Simulation summary

formula & space group & system & observed & method & remark & result \\
\hline
C$_{10}$H$_{5}$F$_{5}$Fe & P2$_{1}$/m, no. 11 & P = 3 GPa & - & r2SCAN-L & - & theoretical smallest direct gap 2.897 eV \\
AlZnRh$_{2}$Fe$_{2}$Ti$_{2}$ & P$\bar{4}$m2, no. 115 & - & - & DFT-r2SCAN & doubtful & net magnetic moment 0.11 μB per atom \\
GaInSc$_{2}$O$_{6}$ & R3, no. 146 & -0.75% [11$\bar{2}$0] uniaxial strain & - & mBJ & doubtful & hole mass (harmonic mean over directions) 2.479 m_e \\
Zn$_{6}$MgS$_{6}$Se & R3m, no. 160 & P = 0.5 GPa & - & DFT-r2SCAN & - & theoretical band gap 2.22 eV \\
GeTiO3 & P4mm & on the lattice of GeZrO3 & - & DFT-HSE06 & - & theoretical smallest direct gap 4.046 eV; median energy of the optical transitions 7.701 eV \\
Ac2HfN2S2 & I4/mmm & - & - & SevenNet-l3i5+D3(BJ) (machine-learned potential) & - & volume 19.3 Å³ per atom \\
TaNbAsBi & Cm, no. 8 & - & - & DFT-r2SCAN & - & volume 20.1 Å³ per atom \\
BaSiTe3 & C2/m & - & - & DFT-PBEsol & - & mean electron effective mass 0.80 electron masses \\
C$_{6}$H$_{4}$ClNO & P2$_{1}$, no. 4 & (100) biaxial strain, ε = +1% & - & r2SCAN+D4 & - & theoretical band gap 0.90 eV \\
Pb3Sn3S2Te4 & P4mm & - & - & TASK & - & theoretical band gap 0.00 eV \\
Sn$_{3}$TaTe$_{8}$ & P$\bar{3}$m1, no. 164 & - & - & r2SCAN+rVV10 & doubtful: it includes the strain energy of another functional's geometry & formation energy -0.17 eV per atom \\
rhombohedral LAO & R$\bar{3}$c, no. 167 & - & C33 = 411 GPa (Brillouin scattering and ultrasound), C44 = 121 GPa (Brillouin scattering and ultrasound) & DFT-HSE06 & - & elastic constant C33 419.0 GPa; elastic constant C44 115.2 GPa; Poisson's ratio (Hill average) 0.284; longitudinal speed of sound in a polycrystal 7.150 km/s; transverse speed of sound in a polycrystal 3.928 km/s; elastic Debye temperature 589.5 K \\